DFT results

We ran WC on Ni2CuIn (space group No. 123) (remark: doubtful) and found that its average Fermi velocity is 4.044 10⁵ m/s.

We ran PET-MAD-S 1.6+D3(BJ) (machine-learned potential) on Bi4In4Se8TeS3 (space group No. 6) and found that its average volume per atom is 27.0 A^3/atom.

When Cs8AgAuBr6 (space group Immm) is calculated with PBEsol, the ΔHf is -1.42 eV per atom.

When C2H6S2 (space group No. 19) is calculated with HSE06+D3(BJ), the computed band-gap energy is 5.37 eV.

We ran r²SCAN+rVV10 on OsS2Cl12 (space group No. 12) (at the lattice parameters of OsS2Br12) and found that its largest local magnetic moment (spin contribution) is 1.559 Bohr magnetons.

When WMoRuCo5 (space group No. 5) (under uniaxial strain of -2.4% in the [010] direction, other dimensions fixed) is calculated with r2SCAN (remark: doubtful), the strain-induced change in total energy is 11.59 meV/atom.

When wurtzite mercuric sulfide is calculated with LDA, the computed band-gap energy is 0.00 eV. Experimentally, HgS (red HgS, P3121) has a band gap of 2.1 eV.

We ran PET-OMat-S (machine-learned potential) on SiNi3Ge2 (space group No. 156) and found that its elastic stiffness c44 is 21.52 GPa, its Poisson's ratio (Hill) is 0.425, its polycrystalline P-wave velocity is 4.392 km s⁻¹, its aggregate shear-wave velocity VS is 1.589 km s⁻¹ and its ΘD (elastic) is 225.0 K.

When YScTl2Se4 (space group P2/m) is calculated with vdW-DF-cx, the directionally averaged hole effective mass (harmonic mean) is 0.240 m₀.

When SnV2S5Te (space group No. 156) (biaxially strained by +1.5% in the (0001) plane, cell otherwise fixed) is calculated with r²SCAN+D3(BJ), the computed band-gap energy is 0.00 eV.

When HfZn3AlGa2 (space group No. 1) is calculated with r²SCAN+SOC (remark: doubtful: it includes the strain energy of another functional's geometry), the total energy minus that of the C2/m configuration in which 67% of pairs are unlike is 2.371 meV/atom.

We ran PBEsol on Ta2WB6 (space group R-3m) (+2% uniaxial strain along [11-20], other dimensions held) and found that its average DOS within approximately ±0.2 eV of the Fermi level is 0.391 states/eV per atom, its strain-induced change in total energy is 6.429 meV/atom and its stress along the uniaxial loading direction (positive for tension) is 11.36 GPa.

When Co2Pt3 (space group No. 12) (at the lattice parameters of Co2Ni3) is calculated with AM05, the average DOS within approximately ±0.2 eV of the Fermi level is 1.196 states/eV per atom, the electron spin polarization in an energy window around EF is 2.79 % and the largest local magnetic moment (spin contribution) is 1.096 Bohr magnetons.

When NaNbSe2 (space group No. 187) is calculated with HISS+SOC, the computed band-gap energy is 0.93 eV.

We ran PBEsol on Pd2Cu3 (space group No. 139) and found that its average DOS within approximately ±0.2 eV of the Fermi level is 0.311 states/eV per atom.

When Ga4Al2PSb5 (space group No. 146) (biaxially strained by -4.5% in the (10-10) plane, cell otherwise fixed) is calculated with r²SCANh, the computed direct gap Eg,dir is 0.788 eV.

We ran PBEsol on In3Al2PSb4 (space group No. 5) (+3% equibiaxial strain in (001)) and found that its average volume per atom is 30.9 A^3/atom.

When CdZn3SnO6 (space group No. 160) is calculated with BEEF-vdW, the average volume per atom is 13.4 A^3/atom.

We ran RS-DDH on zirconium(IV) molybdate (space group No. 12) (+1.6% axial strain in the [001] direction) and found that its computed direct gap Eg,dir is 4.995 eV.

We ran LDA on digallium pentatelluride (space group No. 87) (under uniaxial strain of +3% in the [100] direction, other dimensions fixed) (remark: doubtful) and found that its directionally averaged hole effective mass (harmonic mean) is 0.432 m₀.

We ran SevenNet-0+D3(BJ) (machine-learned potential) on C8H18N2Se4 (space group No. 12) (remark: doubtful: it relaxed to a cell whose proportions differ from the given one's by over 8%) and found that its bulk modulus K is 13 GPa.

When YAu2Zn5 (space group No. 71) (-0.75% equibiaxial strain in (001)) is calculated with PBEsol, the average volume per atom is 17.1 A^3/atom.

When In2CuTiS4 (space group No. 38) (at the lattice parameters of In2CuMnS4) is calculated with TASK, the average DOS within approximately ±0.2 eV of the Fermi level is 0.328 states/eV per atom, the electron spin polarization in an energy window around EF is 83.96 % and the largest local magnetic moment (spin contribution) is 0.898 Bohr magnetons.

When cubic antiperovskite Ca3GeO (space group No. 221) is calculated with HSE06, the computed direct gap Eg,dir is 0.554 eV. Experiment gives Ca3GeO (Imma) a band gap of 0.8 eV (powder, diffuse reflectance).

We ran r2SCAN on HfTiCr4 (space group Pmma) (-3% uniaxial strain along [100]) and found that its maximum first-shell Hf–neighbour separation r_max is 3.028 angstrom and its ⟨ε⊥⟩ is 1.056 %.

When Y2Ni5Si2 (space group P4/mmm) is calculated with SevenNet-l3i5 (machine-learned potential), the lowest optical-branch frequency at the BZ center (negative for an imaginary mode) is 71.36 cm-1.

We ran LDA on BeCd6Se7 (space group No. 146) and found that its directionally averaged hole effective mass (harmonic mean) is 0.159 m₀.

We ran r²SCAN50 on LaCmBr3Cl3 (space group No. 174) (-3% axial strain in the [11-20] direction) and found that its net magnetic moment μ is 0.88 μB per atom.

When Nb3Se2 (space group I4/mmm) (+1% biaxial strain in the (001) plane) is calculated with r²SCAN+D3(BJ), the (001) out-of-plane strain is -0.546 %.

We ran r2SCAN on Ag6Pd (space group No. 148) and found that its ΔHf is -0.04 eV per atom.

We ran PBEsol on MnPt2 (space group No. 12) and found that its average volume per atom is 14.3 A^3/atom.

When MoFe2B4 (space group No. 71) (+2% equibiaxial strain in (001)) is calculated with r2SCAN, the unit cell dimension a is 3.064 angstrom, the lattice parameter b is 3.105 angstrom, the density ρ is 6.977 g/cm3, the mean nearest-neighbour distance is 1.960 angstrom, the minimum distance from Mo to its nearest neighbors is 2.363 angstrom and the maximum first-shell Mo–neighbour separation r_max is 2.441 angstrom. When MoFe2B4 (Immm) is measured, a = 2.987, b = 3.097, c = 12.75 Å (single crystal, 293 K, single-crystal X-ray diffraction, on the paper's own axes).